* Pb2CGe (space group Pmn21, no. 31): PET-MAD-S 1.6 (machine-learned potential) volume 24.8 Å³ per atom
* TiWC (space group P3m1): r²SCAN volume 12.5 Å³ per atom
* Ba2SrTi3O9 (barium strontium titanium oxide) (space group Cmmm, no. 65), -1.6% uniaxial strain along [100]: SevenNet-l3i5 (machine-learned potential) volume 12.7 Å³ per atom
* ZrN (zirconium(III) nitride) (space group P63/mmc, no. 194): r²SCAN volume 12.1 Å³ per atom [experiment: ZrN (Fm-3m): volume = 11.99 Å³/atom (diffraction)]
* Rb2WO4 (dirubidium tungstate) (space group Fd-3m, no. 227): PBE volume 20.5 Å³ per atom [experiment: Rb2WO4 (C2/m): volume = 20.38 Å³/atom (diffraction)]
* M-type lutetium orthotantalate (space group C2/c, no. 15), -1% biaxial strain in the (010) plane: PBE volume 11.8 Å³ per atom [experiment: unstrained LuTaO4 (P2/c): volume = 11.92 Å³/atom (diffraction)]
* B2NAs (space group Amm2, no. 38): GFN1-xTB (tight binding) (remark: doubtful: it relaxed to a cell whose proportions differ from the given one's by over 8%) volume 11.6 Å³ per atom
* YAl3InN5 (yttrium aluminum indium nitride) (space group Imm2, no. 44): PBEsol volume 10.4 Å³ per atom
* intermetallic AuCu3InBi (space group P-6m2, no. 187): PBE volume 18.8 Å³ per atom
* CdI2-type hafnium(IV) selenide, -1.5% biaxial strain in the (0001) plane: PBE+D3(BJ) volume 23.6 Å³ per atom
* Ta (elemental tantalum) (space group Im-3m, no. 229): PW91 volume 18.3 Å³ per atom [experiment: volume = 18.01 Å³/atom (diffraction)]
* Sc2AlN3 (scandium aluminum nitride) (space group R3, no. 146): SevenNet-l3i5 (machine-learned potential) volume 12.7 Å³ per atom